Simulation summary

compound & space group & system & theory & remark & result & experiment \\
\hline
Ni$_{3}$RuSi$_{8}$ & Fmmm & neutral Ni vacancy defect (site 2 of 2), relative to the pure elements, supercell of 24 atoms & DFT (r2SCAN) & - & formation energy E$_{f}$ 2.5 eV & - \\
ordered Cd$_{0.5}$Zn$_{0.5}$O(010) surface & Pna2$_{1}$ & film thickness 13.7 Å & hybrid DFT (HSE06) & - & calculated electronic band gap 2.0 eV & - \\
Pt$_{3}$Zr$_{2}$Si$_{4}$(110) surface & Cmce & film thickness 10.1 Å & hybrid DFT (HSE06) & - & calculated electronic band gap 0.0 eV & - \\
NbTe2 & P-6m2 & sheet, 2 layers & r2SCAN+D3(BJ) & - & work function 5.2 eV & - \\
Fe2CoGe & F-43m & - & DFT (LDA) & - & electronic density of states near the Fermi level (within about 0.4 eV) 0.775 states/eV per atom; DOS spin polarization near E$_{F}$ -16.08 %; largest on-site spin moment 2.495 μ_B & - \\
Rh$_{3}$IrCa$_{2}$ & R-3m & neutral Ir vacancy defect, 24-atom host supercell & DFT (LDA) & doubtful: the average over energy may be far from the value at the Fermi level itself, and can even change the other way & electronic density of states near the Fermi level (within about 0.4 eV) 1.077 states/eV per atom & - \\
Ga$_{5}$Sr$_{6}$N & R-3c & - & vdW-DF2 & doubtful: it includes the strain energy of another functional's geometry & E$_{f}$ -0.6 eV per atom & - \\
SiAsS & P-1 & - & HSE03 & - & calculated min. direct gap 2.459 eV; orientationally averaged effective hole mass (harmonic average) 1.135 mₑ & - \\
CoNi3Ge2Si2 & Amm2 & neutral H interstitial, 32-atom cell, from the pure elements & AM05 & doubtful: it includes the strain energy of another functional's geometry & formation energy E$_{f}$ 0.6 eV & - \\
Ga3Al2P4Sb & Imm2 & neutral Ga-on-Al antisite (next to 2 P and 2 Sb), 50-atom cell, from the pure elements & DFT (LDA) & doubtful: it includes the strain energy of another functional's geometry & formation energy E$_{f}$ 0.2 eV & - \\
Rb2KOCl & Cmcm & (100) surface, 4.1 Å film & hybrid DFT (HSE06) & - & ionization potential (IP) 2.6 eV & - \\
AlGa$_{5}$NP$_{5}$ & Pm & Cd-on-Ga substitution (site 4 of 5), site fraction 1/10 & DFT (PBEsol) & - & substitution energy E$_{sub}$ 1.5 eV & - \\
NbTaO$_{5}$ & Cc & neutral O vacancy defect (site 5 of 5), 28-atom host supercell & DFT (r2SCAN) & doubtful: two programs disagree under PBEsol & total magnetization of the cell 2 μ_B & - \\
MoNbTi(11-20) surface & P3m1 & film thickness 6.7 Å & HSE03+SOC & - & electronic density of states near the Fermi level (within about 0.2 eV) 1.073 states/eV per atom & - \\
Ga3Al2N3P2 & R3m & (11-20) surface, 5.1 Å film & EV93 & - & calculated electronic band gap 1.1 eV & - \\
NbS2H & R3m & sheet, 2 layers & rev-vdW-DF2 & doubtful & ionization potential (IP) 6.4 eV & - \\
PdKCsH$_{4}$(100) surface & I-4m2 & film thickness 9.1 Å & hybrid DFT (HSE06) & - & calculated min. direct gap 3.847 eV & - \\
Ti12AgZn3 & P4/mmm & Cu substituting for Zn (site 2 of 2), 1 in 6 & hybrid DFT (HSE06) & - & electronic density of states near the Fermi level (within about 0.4 eV) 0.909 states/eV per atom & - \\
TaCo4Ag & F-43m & - & N12 & - & electronic density of states near the Fermi level (within about 0.4 eV) 1.354 states/eV per atom; DOS spin polarization near E$_{F}$ -45.41 %; largest on-site spin moment 0.830 μ_B & - \\
cobalt (Co) & P6/mmm & (0001) facet, film thickness 11.2 Å & DFT (PBEsol) & - & mean nearest-neighbour distance 2.300 Å; separation of the film's two opposite outermost atomic planes 9.444 Å; shortest interatomic distance 2.250 Å & - \\
Ag$_{4}$Pt$_{5}$(110) surface & I4/mmm & film thickness 12.0 Å & DFT (r2SCAN) & - & mean nearest-neighbour distance 2.753 Å; separation of the film's two opposite outermost atomic planes 10.26 Å; shortest interatomic distance 2.681 Å & - \\
TaMg$_{2}$N$_{3}$(010) surface & C2/m & film thickness 4.6 Å & DFT (LDA) & - & work function 4.8 eV & - \\
K2NaGaH6 & Fm-3m & - & PBEsol+D3(BJ) & - & orientationally averaged effective hole mass (harmonic average) 0.691 mₑ & - \\
VUC$_{2}$ & Pnma & - & DFT (PBEsol) & - & electronic density of states near the Fermi level (within about 0.4 eV) 0.953 states/eV per atom & - \\
Al$_{7}$As$_{4}$Sb$_{3}$ & Cm & - & DFT (PBEsol) & - & calculated largest energy gap near the Fermi level 0.702 eV; calculated electronic gap between occupied and empty levels 0.702 eV & Al7As4Sb3 (alloy, F-43m): band gap = 1.64 eV (film, photocurrent spectrum) \\
Cr$_{2}$ScTe$_{4}$(110) surface & C2/m & film thickness 11.3 Å & hybrid DFT (HSE06) & - & calculated electronic band gap 0.0 eV & - \\
HfTaS2Te2 & P3m1 & Sb substituting for S (next to 3 Ta), 1 in 8 & r2SCAN+rVV10 & - & electronic density of states near the Fermi level (within about 0.4 eV) 0.399 states/eV per atom & - \\
OsFrF$_{6}$ & R-3 & neutral F vacancy defect, 24-atom host supercell & DD-r2SCANH & - & calculated largest energy gap near the Fermi level 5.636 eV; calculated electronic gap between occupied and empty levels 5.636 eV; total magnetization of the cell 10 μ_B; largest on-site spin moment 2.301 μ_B & - \\
2H-silver & - & substitutional Sn, site fraction 1/36 & hybrid DFT (HSE06) & doubtful & electronic density of states near the Fermi level (within about 0.4 eV) 0.226 states/eV per atom & - \\
Mo$_{2}$V$_{7}$(100) surface & C2/m & film thickness 9.0 Å & SCAN+rVV10 & - & work function 3.9 eV & - \\
AgScSe$_{2}$ & P-3m1 & - & DFT (PBEsol) & - & atomic volume 21 Å³/atom & - \\
In2Ga3P5 & C2 & neutral P interstitial, 30-atom cell & mTASK & - & total magnetization of the cell 1 μ_B; largest on-site spin moment 0.238 μ_B & - \\